GGA-PBE gives ZrMoN$_2$ (space group P$\bar{6}$m2, #187) (remark: doubtful: it includes the strain energy of another functional's geometry) a ΔE$_f$ of -0.91 eV atom⁻¹. GGA-PBEsol predicts that Hf$_5$AlSiC$_3$ (space group R3m, #160) has a ΔE$_f$ of -0.87 eV atom⁻¹. PET-OMat-S (machine-learned potential) gives FeCo$_2$Pd$_4$ (space group R$\bar{3}$m, #166) a ΔE$_f$ of 0.04 eV atom⁻¹. PBE+D3(BJ) gives NaAgHgTe2 (space group P-4m2) a ΔE$_f$ of -0.22 eV atom⁻¹. GGA-PBEsol predicts that InSe (space group P6$_3$/mmc, #194) has a ΔE$_f$ of -0.41 eV atom⁻¹. Measurements on InSe (R3m) find a formation enthalpy of -118 kJ/mol (powder, 298 K, standard enthalpy from Barin's thermochemical tables). PET-OMat-S (machine-learned potential) predicts that ordered Ga$_{0.5}$Al$_{0.5}$Sb$_{0.75}$As$_{0.25}$ (space group Amm2, #38) has a ΔE$_f$ of -0.20 eV atom⁻¹. rev-vdW-DF2 gives WReSe$_4$ (space group P$\bar{6}$m2, #187) a ΔE$_f$ of -0.31 eV atom⁻¹. GGA-PBE gives LiBaTiH$_6$ (space group F$\bar{4}$3m, #216) a ΔE$_f$ of -0.19 eV atom⁻¹.